Calculated properties

formula, symmetry, system, theory, result, experiment
Na3Cr3TiO8 (sodium chromium titanium oxide), No. 166, -, r2SCAN+U, formation enthalpy -2.5 eV per atom, -
Be2PdS3 (beryllium palladium sulfide), No. 131, -, "HSE06, on the structure from HSEsol", high-frequency dielectric constant (HSE06) 6.79, -
K4Cu2Sb3Te8, R3m, -, r²SCAN, average volume per atom 33 Å³/atom, -
orthorhombic YCoO3, -, -, "derived from a Pourbaix diagram (r2SCAN+U, with tabulated energies of ions and oxides)", maximum aqueous decomposition free energy per cobalt atom between 0.6 and 1.5 V at pH 14 0.50 eV, -
LiAg2SbS3, No. 9, -, HSE06, theoretical energy gap 2.3 eV, -
YNb4N3 (yttrium niobium nitride), No. 166, -, r²SCAN, crystal density 7.61 g/cm³; ΔE vs. competing phases 133 meV/atom; cohesive energy Ec 6.67 eV per atom; DOS at EF 0.36 per eV per atom, -
NaBiO2, Cc, -, r2SCAN+rVV10, crystal density 7.23 g/cm³; cohesive energy Ec 3.83 eV per atom, -
Fe2Hf2Ta2O11, P-1, -, PBE, crystal density 7.35 g/cm³; ΔE vs. competing phases 67 meV/atom; cohesive energy Ec 6.89 eV per atom, -
Sc7Os2Te2 (scandium osmium telluride), No. 44, -, r²SCAN, net spin moment 0.0 μB/atom, -
Ni5Be4B (nickel beryllium boride), No. 12, -, r²SCAN, average volume per atom 8 Å³/atom, -
Na2Cd2O3 (sodium cadmium oxide), No. 109, -, r2SCAN+U, net spin moment 0.0 μB/atom, -
WTe2 (tungsten telluride), No. 186, -, HSE06, theoretical energy gap 1.4 eV, "WTe2 (1T' monolayer, Pmn21): band gap 0.06 eV (monolayer, film, doped, ARPES)"
intermetallic LiSc2Al3, No. 194, -, PBE, formation enthalpy -0.4 eV per atom, -
La3Cr2N6 (lanthanum chromium nitride), No. 139, no spin, PBE, modulus of rigidity 76 GPa; Young's modulus (Y) 197 GPa, -
intermetallic LaYBi, No. 139, -, r²SCAN, modulus of rigidity 25 GPa; Young's modulus (Y) 64 GPa, -
half-Heusler MgPdSb, -, -, r²SCAN, net spin moment 0.0 μB/atom, -
Ti7C4O6, R-3m, -, r2SCAN+rVV10, crystal density 4.29 g/cm³; ΔE vs. competing phases 151 meV/atom; cohesive energy Ec 6.98 eV per atom; DOS at EF 0.05 per eV per atom, -
BeMnCl4 (beryllium manganese chloride), No. 121, -, r2SCAN+U, maximum local magnetic moment 4.39 Bohr magnetons; volume magnetization μ0M 0.00 T; energy by which FM order is favored over the best competing order -2.5 meV per magnetic atom, -
Ca2SbSI5, No. 12, -, r2SCAN+rVV10, formation enthalpy -1.3 eV per atom, -
SrCuBS3, C2/m, -, r²SCAN, formation enthalpy -1.1 eV per atom, -
Fe2Mo2O5F3, No. 38, -, r2SCAN+U, average volume per atom 12 Å³/atom, -
Na2YCuSe3, P21/m, -, HSE06, net spin moment 0.0 μB/atom, -
Rb2MnMoBr6 (rubidium manganese molybdenum bromide), No. 13, -, r2SCAN+U+rVV10, maximum local magnetic moment 4.54 Bohr magnetons; volume magnetization μ0M 0.00 T; energy by which FM order is favored over the best competing order -63 meV per magnetic atom, -
ZrP2S6, No. 84, -, HSE06, theoretical energy gap 2.5 eV, -